TaWS₂Se₂ (space group P-6m2) by PBE+D3(BJ) => volume per atom 19.3 Å³/atom
Heusler MnCo₂Si, lattice parameters set to MnCo₂Ge values by GGA-PBE => average nearest-neighbor distance 2.482 Å, ⟨d_NN⟩ (Si site, 8-fold coordination) 2.482 Å
cadmium silicon phosphide chalcopyrite by HSE06@PBE => computed minimum direct energy gap 1.998 eV [experimental value: smallest direct gap = 2.71 eV (300 K, reflectance spectra)]
Fe2B (space group I4/mcm) by SevenNet-l3i5 (machine-learned potential) => volume per atom 9.0 Å³/atom [experimental value: volume = 9.24 Å³/atom (diffraction)]